At the PBE level, rock salt CdSe (+1.2% uniaxial deformation along [111]) shows an a-axis lattice constant of 5.751 Å, a density of 6.683 g/cm3, a mean nearest-neighbour distance of 2.876 Å, a min. Se–1NN distance of 2.876 Å, a d_max from Se to its first coordination shell of 2.876 Å and a mean transverse strain ε_trans of -0.382 %. When unstrained CdSe (P63mc) is measured, the density is 5.74 g/cm³ (300 K).
At the LAK level, Sr2HfTiO6 [Pmm2] shows a hole eff. mass (directional harmonic avg.) of 1.309 mₑ.
At the PBEsol level, MgCdNF [P3m1] (external pressure of 3 GPa) shows a wavenumber of the lowest-lying optical phonon at the Brillouin zone centre (negative if imaginary) of 64.16 cm^-1.
According to r2SCAN, PdS2 [I41/amd] has a calculated energy band gap of 0.0 eV. In experiments on PdS2 (Pbca), the band gap is 0.8 eV (powder, upper end of quoted experimental range 0.7-0.8 eV).
At the PBE level, delafossite AgAlO2 [R-3m] shows a mean atomic volume of 11 A^3/atom. Experimentally, AgAlO2 (P63/mmc) has a volume of 11.09 Å³/atom (diffraction).
At the PBEsol level, AgVOSe [Pmm2] shows a magnetization M of 0.5 μB/atom.
At the PBE level, TiMo [Pm-3m] shows a DOS near EF (about ±0.2 eV) of 1.776 states/eV per atom, an average vF of 4.095 10⁵ m/s and an energy relative to the Pmm2 phase of 53.75 meV atom⁻¹.
At the PBEsol level, ThHf2O6 [C2/c] (at the lattice parameters of ThTi2O6) shows a static εr of 19.
According to rSCAN, Ag3SBr [R3] (on the lattice of Ag3SI) has a me* of 0.20 mₑ.
At the PBEsol level, Mg4SSe2Te [Pm] shows a wavenumber of the lowest-lying optical phonon at the Brillouin zone centre (negative if imaginary) of 45.74 cm^-1 and a ⟨ε∞⟩ of 4.929.
According to PBEsol, S [P3221] (at 4.5 GPa) (remark: doubtful) has an a-axis lattice constant of 3.771 Å and a c lattice constant of 4.495 Å.
At the SevenNet-0 (machine-learned potential) level, wurtzite GaAs (-2.4% uniaxial deformation along [1-100]) shows a mean atomic volume of 24 A^3/atom. Experimentally, unstrained GaAs (F-43m) has a volume of 22.59 Å³/atom (diffraction).
According to MACE-MPA-0 (machine-learned potential), ordered Sn0.5Si0.5O2 [C2221] has a mean atomic volume of 18 A^3/atom.
At the PBEsol level, IrAg2CuAl2 [P-4m2] (at 4 GPa) shows an a-axis lattice constant of 4.328 Å, a c lattice constant of 5.423 Å, a density of 8.592 g/cm3, a mean nearest-neighbour distance of 2.464 Å, a min. Ag–1NN distance of 2.452 Å and a d_max from Ag to its first coordination shell of 2.763 Å.
According to PET-MAD-S 1.6+D3(BJ) (machine-learned potential), rhombohedral BaTiO3 [R3m] (+2% biaxial strain parallel to (0001)) has a mean atomic volume of 13 A^3/atom. Measurements on unstrained BaTiO3 (R3m) find a volume of 12.84 Å³/atom (diffraction).
At the r2SCAN level, Ge2SiC [Cm] shows an a-axis lattice constant of 11.65 Å, a lattice parameter b of 3.568 Å, a c lattice constant of 6.268 Å, a density of 4.791 g/cm3, a mean nearest-neighbour distance of 2.072 Å and a lattice parameter β (conventional cell) of 99.44 °.
According to PBE+D3, PbSnBr6 [R3] has a mean atomic volume of 35 A^3/atom.
According to LDA, TaNbV2Si4 [Pmmm] (external pressure of 2.5 GPa) has a DOS near EF (about ±0.2 eV) of 0.617 states/eV per atom.
At the PBEsol level, NaBrF [I4/mmm] (remark: doubtful) shows a static εr of 10.
At the r2SCAN level, Na8Ag6Fe2O9 [P-3] shows a max. atomic spin moment ms of 3.920 μ_B.
According to HSE06@PBE, HgZn3Se2Te2 [Pmm2] (+0.5% biaxial strain in the (001) plane) has a calculated energy band gap of 1.1 eV.
According to r2SCAN, InGa3AlP5 [R3m] (+1.5% biaxial strain in the (0001) plane) has a (0001) out-of-plane strain of -0.681 %.
According to PBEsol, Al3CoN [R3m] has a magnetization M of 0.1 μB/atom.
According to r2SCAN, ScBa2NbO6 [P4/mmm] (+0.8% biaxial strain parallel to (001)) has a strain energy per atom of 1.684 meV atom⁻¹ and a ⟨σ∥⟩ (tension positive) of 2.685 GPa.